With HSE06+D3(BJ), we obtain for C2H10N2S5 [No. 18] (remark: doubtful: it includes the strain energy of another functional's geometry) an E_f of -0.22 eV per atom.
With optB88-vdW, we obtain for ScSb [P213] (remark: doubtful: it includes the strain energy of another functional's geometry) an E_f of -0.75 eV per atom. When ScSb (Fm-3m) is measured, the formation enthalpy is -224 kJ/mol (298 K, direct synthesis calorimetry).